{"formula": "sillenite-type Bi12TiO20", "observed": "C11 112 GPa (295 K, piezoelectric resonance), C12 26 GPa (295 K, piezoelectric resonance), C44 25 GPa (295 K, piezoelectric resonance)", "xc": "r²SCAN", "elastic stiffness C11 [GPa]": 128, "elastic stiffness C12 [GPa]": 28.9, "elastic stiffness C44 [GPa]": 23.7}
{"formula": "monoclinic WO2(TeO3)", "sg": "Cc, #9", "xc": "r²SCAN", "elastic stiffness C11 [GPa]": 59.5, "elastic stiffness C12 [GPa]": 22.9, "elastic stiffness C13 [GPa]": 50.7, "elastic stiffness C22 [GPa]": 112, "elastic stiffness C23 [GPa]": 11.3, "elastic stiffness C33 [GPa]": 154}